DFT results

We ran r²SCAN on VAu in P21/m, #11 and found that its V/N is 15.5 Å³ per atom.
Experimentally, AgInTe2 (I-42d) has a volume of 33.02 Å³/atom (diffraction). We ran MACE-MPA-0 (machine-learned potential) on AgInTe2 in Amm2 and found that its V/N is 35.2 Å³ per atom.
When In2Ga2GeO8 in C2/m, #12 is calculated with r²SCAN, the V/N is 12.5 Å³ per atom.
When In5AlP4As2 in P3m1, #156 is calculated with SevenNet-0+D3(BJ) (machine-learned potential), the V/N is 25.4 Å³ per atom.
We ran PBEsol on TaPd12 in Im-3, #204 and found that its V/N is 15.3 Å³ per atom.
As measured, C4H10F4GeS2 (P21/c) at ambient pressure has a volume of 10.28 Å³/atom (120 K, diffraction). When C4H10F4GeS2 in P21/c (at 3 GPa) is calculated with SevenNet-0+D3(BJ) (machine-learned potential), the V/N is 8.6 Å³ per atom.
When Hf3IrAu2Al3 in P-62m (at 12 GPa) is calculated with r²SCAN, the V/N is 16.6 Å³ per atom.
When Cu7Ag2 in P-31m, #162 is calculated with r²SCAN, the V/N is 12.8 Å³ per atom.
When BaZrS4 in C2/c, #15 is calculated with HSE06, the V/N is 30.2 Å³ per atom.
We ran HSE06 on FeMnPtPd2Ni3 in Pm (at 3 GPa) (remark: doubtful: the cell isn't fully relaxed) and found that its V/N is 13.5 Å³ per atom.
We ran PET-OMat-S (machine-learned potential) on MnCo in Pnma, #62 and found that its V/N is 10.4 Å³ per atom.
When In3Ga3N5As in P3m1, #156 is calculated with SevenNet-0 (machine-learned potential), the V/N is 15.8 Å³ per atom.
We ran PET-MAD-S 1.6 (machine-learned potential) on ordered GaSbSe1.5Te1.5 in Imm2, #44 (remark: doubtful: it relaxed to a cell whose proportions differ from the given one's by over 8%) and found that its V/N is 27.0 Å³ per atom.
In experiments on Mo (Im-3m), the volume is 15.59 Å³/atom (diffraction). We ran r²SCAN on Mo in Pm-3n and found that its V/N is 15.9 Å³ per atom.
When unstrained ZnS (16-layer polytype, P63mc) is measured, the volume is 19.78 Å³/atom (diffraction). When 6H-ZnS in P63mc (+1.5% uniaxial strain along [11-20]) is calculated with r²SCAN, the V/N is 19.7 Å³ per atom.
When RbPbGeO3F in P-6m2 is calculated with HSE06, the V/N is 20.5 Å³ per atom.
We ran r²SCAN on KNaBa2Br6 in R3 and found that its V/N is 39.4 Å³ per atom.
We ran HSE06 on Rb2KCu3Sb2 in R-3m, #166 and found that its V/N is 31.6 Å³ per atom.
We ran EAM (force field) on Ag5Cu in P4/mmm, #123 and found that its V/N is 16.4 Å³ per atom.
When TaCoGe2 in P4/nmm is calculated with LDA, the V/N is 14.1 Å³ per atom.
We ran r²SCAN on MgSnBi2 in I-42d, #122 and found that its V/N is 37.6 Å³ per atom.
We ran PBEsol on SiGe4C3 in I-42m, #121 and found that its V/N is 14.0 Å³ per atom.
We ran r²SCAN on Sr2WAgO6 in C2/m, #12 (+2.4% uniaxial deformation along [001]) and found that its V/N is 13.9 Å³ per atom.
In experiments on V3Sn (P63/mmc), the volume is 15.99 Å³/atom (diffraction). We ran MACE-MPA-0 (machine-learned potential) on D019 V3Sn and found that its V/N is 15.5 Å³ per atom.
In experiments on RuS2 (Pa-3), the volume is 14.72 Å³/atom (diffraction). We ran rev-vdW-DF2 on RuS2 (ruthenium disulfide) in P-3m1, #164 and found that its V/N is 16.6 Å³ per atom.
When Zr5CdPb3 in P63/mcm, #193 is calculated with r²SCAN, the V/N is 22.8 Å³ per atom.
When Cu2CdSiS3Se in Cm, #8 is calculated with rev-vdW-DF2+U, the V/N is 20.2 Å³ per atom.
Measurements on AlSb (F-43m) find a volume of 28.86 Å³/atom (diffraction). When AlSb in F-43m is calculated with PBEsol, the V/N is 29.1 Å³ per atom.
Experimentally, unstrained Nb2O5 (C2/c) has a volume of 11.91 Å³/atom (diffraction). We ran PBEsol on N-niobium pentoxide ((001) biaxial strain, ε = -3.6%) (remark: doubtful: the cell isn't fully relaxed) and found that its V/N is 13.2 Å³ per atom.
When Y2STeH2 in P-3m1, #164 is calculated with LDA, the V/N is 16.2 Å³ per atom.
When PtPdGeSi in Pm, #6 is calculated with r²SCAN, the V/N is 15.6 Å³ per atom.
When Fe2MnPd in Fm-3m, #225 (under 15 GPa) is calculated with r²SCAN (remark: doubtful), the V/N is 12.3 Å³ per atom.